At the LDA level, Mg$_{2}$PbSbBr$_{3}$ [P4/mmm, No. 123] shows a mean atomic volume of 28.3 Å³/atom.
At the r2SCAN level, BaAl$_{2}$HfO$_{6}$ [P4/mmm, No. 123] shows a mean atomic volume of 10.4 Å³/atom.
At the LDA level, TiCrO3 [R3c] shows a mean atomic volume of 9.4 Å³/atom.
At the PBEsol level, yttrium tantalate (YTaO$_{4}$) [P$\bar{4}$m2, No. 115] (remark: doubtful: it includes the strain energy of another functional's geometry) shows a heat of formation of -3.18 eV/atom. Measurements on YTaO4 (M' monoclinic, P2/c) find a formation enthalpy of -2067 kJ/mol (powder, 298 K, oxide melt solution calorimetry with literature oxide enthalpies).
According to LDA, ordered ZnSe$_{0.4}$Te$_{0.6}$ [I$\bar{4}$m2, No. 119] (-3% uniaxial deformation along [001]) has an E$_{strained}$ − E$_{unstrained}$ of 2.743 meV per atom and a σ (uniaxial, tension positive) of -1.102 GPa.
At the PBEsol level, GaAl$_{6}$N$_{7}$ [R3m, No. 160] (under biaxial strain of +1.5% in the (0001) plane) shows a lattice parameter a of 3.154 Å, a c-axis lattice parameter of 52.98 Å, a ρ$_{calc}$ of 3.597 g/cm^3, an average distance from each atom to its closest neighbor of 1.903 Å, a minimum first-shell distance around Ga of 1.941 Å and a longest center-to-vertex distance in the Ga coordination polyhedron of 1.959 Å.
According to HSE03, an atomically thin sheet of HfZrS$_{2}$Se$_{2}$ (biaxial strain ε$_{∥}$ = -1%) has a theoretical minimum vertical band gap of 1.123 eV.
According to PBEsol, ordered Sr$_{5}$Ge$_{1.5}$Si$_{1.5}$ [F222, No. 22] (under biaxial strain of -1.5% in the (100) plane) has a lattice parameter a of 11.39 Å, a unit-cell edge length b of 11.16 Å, a c-axis lattice parameter of 15.44 Å, a ρ$_{calc}$ of 3.989 g/cm^3, an average distance from each atom to its closest neighbor of 3.059 Å and a minimum first-shell distance around Sr of 3.203 Å.